First-principles data

DFT-PBE predicts that 2H-CuScO<sub>2</sub> (space group P6<sub>3</sub>/mmc) has a theoretical smallest direct gap of 2.383 eV. In experiments on CuScO2 (3-layer polytype, R-3m), the optical gap is 3.88 eV (powder, UV-vis absorption spectra). HSE06@PBE predicts that the (100) surface of ordered In<sub>0.4</sub>Al<sub>0.6</sub>P<sub>0.8</sub>As<sub>0.2</sub> (space group Imm2) (6.0 Å thick film) has a theoretical smallest direct gap of 1.419 eV. HSE06@PBE predicts that the (110) surface of diamond (C) (H-passivated thin film, t = 7.5 Å) has a theoretical smallest direct gap of 2.950 eV. Experimentally, bulk C (diamond, Fd-3m) has a smallest direct gap of 7.02 eV (single crystal, 295 K, reflectance). DFT-PBEsol gives the (110) surface of cristobalite-like GeSe2 (space group I-42d) (10.2 Å film) a theoretical smallest direct gap of 1.404 eV. Experimentally, bulk GeSe2 (P21/c) has a band gap of 2.5 eV (crystalline). PBEsol+D3 predicts that CsCl-type RbCl has a theoretical smallest direct gap of 5.236 eV. When RbCl (NaCl type, Fm-3m) is measured, the band gap is 8.2 eV. DFT-r2SCAN predicts that the (110) surface of tetragonal LiInO<sub>2</sub> (6.1 Å thick film) has a theoretical smallest direct gap of 2.135 eV. HSE06@PBE gives the (100) surface of O3 Sn1 Zn1 (space group C2/m) (6.3 Å thick film) a theoretical smallest direct gap of 2.221 eV. In the lab, bulk O3 Sn1 Zn1 (R-3) shows an optical gap of 3.7 eV (at an unstated temperature, by optical absorption). HSE06@PBE gives the (110) surface of zinc-blende MgSe (space group F-43m) (10.5 Å film) a theoretical smallest direct gap of 3.682 eV. Experimentally, bulk MgSe (zinc blende, F-43m) has a band gap of 4.05 eV (300 K). DFT-HSE06 predicts that the (11-20) surface of Al2 C1 S1 (space group R3m) (3.4 Å thick film) has a theoretical smallest direct gap of 2.646 eV. DFT-r2SCAN gives SnSSe (space group P3m1) a theoretical smallest direct gap of 1.181 eV. DFT-HSE06 predicts that the (010) surface of ordered Sn<sub>0.25</sub>Ge<sub>0.75</sub>Te (space group Cm) (10.6 Å thick film) has a theoretical smallest direct gap of 0.852 eV. DFT-PBEsol gives the (11-20) surface of ordered In<sub>0.5</sub>Al<sub>0.5</sub>P<sub>0.5</sub>As<sub>0.5</sub> (space group R3m) (8.2 Å thick film) a theoretical smallest direct gap of 1.521 eV. DFT (LDA) gives a two-dimensional crystal of ordered As<sub>2</sub>S<sub>1.5</sub>Se<sub>1.5</sub> (space group Cm) (1L) a theoretical smallest direct gap of 0.919 eV. HSE06@PBE predicts that the (100) surface of ordered PbS<sub>0.5</sub>Se<sub>0.5</sub> (space group P4/nmm) (8.6 Å thick film) has a theoretical smallest direct gap of 1.678 eV. Measurements on bulk PbS0.5Se0.5 (alloy, Fm-3m) find a band gap of 0.33 eV (300 K). DFT-PBEsol predicts that Ga1 Te2 Tl1 (space group I4/mcm) (remark: doubtful: the gap is so narrow that the bands may be crossed or inverted) has a theoretical smallest direct gap of 0.230 eV. DFT-HSE06 predicts that the (001) surface of ZrTiO4 (space group P2/c) (5.1 Å film) has a theoretical smallest direct gap of 4.219 eV. Experimentally, bulk ZrTiO4 (alloy, Pbcn) has a band gap of 3.65 eV (diffuse reflectance at room temperature). r2SCAN+D3(BJ) gives a sheet of SiH (space group P-3m1) (3 layers) a theoretical smallest direct gap of 2.487 eV. DFT-r2SCAN gives Cd2SSe (space group P3m1) a theoretical smallest direct gap of 1.201 eV. DFT-PBEsol predicts that the (110) surface of vacancy-ordered double perovskite Cs2PtBr6 (space group Fm-3m) (3.8 Å film) has a theoretical smallest direct gap of 1.851 eV. Measurements on bulk Cs2PtBr6 (Fm-3m) find an optical gap of 1.88 eV (powder). DFT-HSE06 predicts that a (001) film of HfTiO4 (about 7 Å thick (on the ordered crystal's own axes), with Te for the outermost O) has a theoretical smallest direct gap of 1.316 eV. DFT-HSE06 gives a sheet of SnBiSbTe4 (space group R3m) (2 layers) a theoretical smallest direct gap of 0.686 eV. DFT-HSE06 predicts that the (11-20) surface of CuPt-ordered In<sub>0.5</sub>Ga<sub>0.5</sub>As (4.2 Å thick film) has a theoretical smallest direct gap of 2.441 eV. Measurements on bulk In0.5Ga0.5As (alloy, F-43m) find a band gap of 0.81 eV. DFT-HSE06 gives the (110) surface of zinc-blende AlN (7.7 Å thick film) a theoretical smallest direct gap of 3.922 eV. When AlN (F-43m) is measured, the smallest direct gap is 5.93 eV (film, spectroscopic ellipsometry). HSEsol predicts that a (100)-oriented slab of Pa1 Sb2 (about 9 Å thick, with phosphorus in place of the outermost antimony) has a theoretical smallest direct gap of 0.482 eV.